{"compound": "GeInSbTe4", "space_group": "No. 160", "system": "neutral Ge vacancy defect, 28-atom host supercell", "method": "r2SCAN+rVV10", "mean outward relaxation of the nearest neighbours around the defect [Å]": -0.035, "greatest distance moved by any host atom [Å]": 0.356}
{"compound": "tin monosulfide", "space_group": "No. 19", "system": "(001) slab, film 8.3 angstroms in thickness", "method": "r2SCAN meta-GGA", "CBM depth below vacuum [eV]": 3.65, "experimental value": "SnS (Pnma): electron affinity = 3.65 eV (single crystal, 300 K, XPS and IPES)"}
{"compound": "HgI2Mg", "space_group": "No. 166", "system": "(11-20) slab, film 8.2 angstroms in thickness", "method": "DFT (PBEsol)", "remark": "doubtful: the cells may differ in a second way, such as a distortion that only some of them made, so their differences needn't come from the stated change", "CBM depth below vacuum [eV]": 3.23}
{"compound": "Bi2Hg", "space_group": "No. 164", "system": "(11-20) slab, film 9.0 angstroms in thickness", "method": "DFT (PBEsol)", "remark": "doubtful", "workfunction [eV]": 3.99}
{"compound": "Se4V5", "space_group": "No. 87", "system": "(110) slab, film 19.5 angstroms in thickness", "method": "DFT-LDA", "remark": "doubtful: it includes the strain energy of another functional's geometry", "γ_surf [J/m²]": 0.78}
{"compound": "NbWOs6", "space_group": "P-3m1", "method": "r2SCAN meta-GGA", "cell parameter a [Å]": 5.541, "c-axis length [Å]": 8.850, "density [g/cm³]": 20.01, "⟨dNN⟩ [Å]": 2.685, "Nb–neighbour distance averaged over the 12 closest atoms [Å]": 2.767}
{"compound": "Al2Nb2Ti3", "space_group": "No. 166", "system": "(10-11) slab, film 7.6 angstroms in thickness", "method": "r2SCAN+rVV10", "remark": "doubtful: it includes the strain energy of another functional's geometry", "γ_surf [J/m²]": 2.54}
{"compound": "As5SY6", "space_group": "No. 12", "method": "DFT (PBEsol)", "cell parameter a [Å]": 6.992, "lattice constant b [Å]": 12.10, "c-axis length [Å]": 6.990}
{"compound": "AlLa2Si", "space_group": "No. 11", "system": "(010) slab, film 12.2 angstroms in thickness", "method": "r2SCAN+SOC", "density of states within about 0.2 eV of the Fermi energy [states/eV per atom]": 0.607}
{"compound": "keatite (silica)", "space_group": "No. 96", "system": "Cr-for-Si substitution (site 1 of 2), 1 of 12 replaced", "method": "r2SCAN meta-GGA", "energy of substitution [eV]": 3.80}
{"compound": "CsF6Rb2Sc", "space_group": "No. 225", "method": "HSE06 hybrid DFT", "remark": "doubtful: the cell and its end members may not have kept one structure", "mixing energy relative to Cs3ScF6 and Rb3ScF6 in the Fm-3m structure [meV/atom]": 43.51}
{"compound": "As5Ga6P", "space_group": "No. 8", "method": "r2SCAN meta-GGA", "smallest interatomic separation [Å]": 2.376}
{"compound": "BaPdSn3", "system": "(100) film, about 10 Å thick", "method": "HISS+SOC", "computed electronic band gap [eV]": 0.00}
{"compound": "BaBi2O6", "space_group": "P-31m", "system": "(11-20) surface, 11.2 Å film", "method": "DFT (PBEsol)", "CBM depth below vacuum [eV]": 5.93}
{"compound": "Sc3Cu2Zn3", "space_group": "P-62m", "method": "r2SCAN+SOC", "density of states within about 0.4 eV of the Fermi energy [states/eV per atom]": 0.739}
{"compound": "Fe5O8", "space_group": "C2/m", "system": "(110) surface, 14.3 Å film", "method": "DFT (PBEsol)", "density of states within about 0.2 eV of the Fermi energy [states/eV per atom]": 0.619, "spin polarization near the Fermi level [%]": -84.47, "highest spin magnetic moment among all atomic sites [Bohr magnetons]": 3.557}
{"compound": "NiPtRhW", "space_group": "No. 119", "system": "(100) slab, film 3.8 angstroms in thickness", "method": "vdW-DF", "workfunction [eV]": 4.93}
{"compound": "wurtz-stannite Cu2MgSe4Si", "system": "Ge-for-Si substitution, 1 of 4 replaced", "method": "DFT-LDA", "remark": "doubtful: it includes the strain energy of another functional's geometry", "energy of substitution [eV]": 0.50}
{"compound": "tetragonal strontium titanate", "system": "Ir-for-Sr substitution, 1 of 8 replaced", "method": "DFT (PBEsol)", "energy of substitution [eV]": 11.11}
{"compound": "BaMnO6W", "space_group": "No. 149", "system": "(11-20) slab, film 5.1 angstroms in thickness", "method": "DFT (PBEsol)", "CBM depth below vacuum [eV]": 4.92}
{"compound": "Cu4Ni", "space_group": "No. 87", "method": "DFT (PBEsol)", "compression modulus [GPa]": 181}
{"compound": "MnAl5", "space_group": "P-62m", "system": "(10-10) surface, 4.0 Å film", "method": "DFT-LDA", "remark": "doubtful", "workfunction [eV]": 4.30}
{"compound": "Hf3Se8Ti", "space_group": "No. 164", "system": "As-for-Se substitution (site 3 of 4), 1 of 24 replaced", "method": "PBEsol+DMFT", "highest long-lived on-site d-electron moment in the paramagnetic (PM) phase [Bohr magnetons]": 0.000, "largest instantaneous d-electron local moment [Bohr magnetons]": 1.468}
{"compound": "Zn3S2Te", "space_group": "P3m1", "system": "Sb substituting for Te, 1 in 4", "method": "HSE06 hybrid DFT", "computed width of the largest electronic gap close to EF [eV]": 0.530, "computed E_LUMO − E_HOMO [eV]": 0.000}
{"compound": "Al3B3N3PSb2", "space_group": "No. 157", "method": "r2SCAN meta-GGA", "mixing energy relative to AlBNP and AlBNSb in the P3m1 structure [meV/atom]": -2.249}
{"compound": "Al6CrHf", "space_group": "No. 123", "system": "Mo-for-Cr substitution, 1 of 4 replaced", "method": "DFT (PBEsol)", "density of states within about 0.4 eV of the Fermi energy [states/eV per atom]": 0.402, "spin polarization near the Fermi level [%]": 12.89, "total magnetic moment per cell [Bohr magnetons]": 4.95, "highest spin magnetic moment among all atomic sites [Bohr magnetons]": 1.859}
{"compound": "GeSe2Te3Y6", "space_group": "No. 12", "system": "(010) slab, film 18.6 angstroms in thickness", "method": "WC", "density of states within about 0.2 eV of the Fermi energy [states/eV per atom]": 0.503}
{"compound": "As2CrCuSr", "space_group": "No. 119", "method": "MACE-MPA-0 (machine-learned potential)", "remark": "without LO-TO splitting", "maximum zone-center phonon frequency (no LO-TO splitting) [cm^-1]": 220}
{"compound": "calcium oxide", "method": "DFT (PBEsol)", "volume [Å3/atom]": 13.5, "experimental value": "volume = 13.95 Å³/atom (298 K, diffraction)"}
{"compound": "AuCu3-type Al3Pu", "method": "r2SCAN meta-GGA", "remark": "not the ground state", "density of states within about 0.4 eV of the Fermi energy [states/eV per atom]": 1.104, "spin polarization near the Fermi level [%]": 65.01, "highest spin magnetic moment among all atomic sites [Bohr magnetons]": 5.033}
{"compound": "CMgScZr2", "space_group": "No. 123", "system": "O-for-C substitution, 1 of 6 replaced", "method": "MACE-MPA-0 (machine-learned potential)", "energy of substitution [eV]": -4.40}
{"compound": "AgBi2CuIn2", "space_group": "No. 22", "system": "neutral Bi antisite on the Ag site, 36-atom host supercell", "method": "HSE06 hybrid DFT", "density of states within about 0.4 eV of the Fermi energy [states/eV per atom]": 0.333}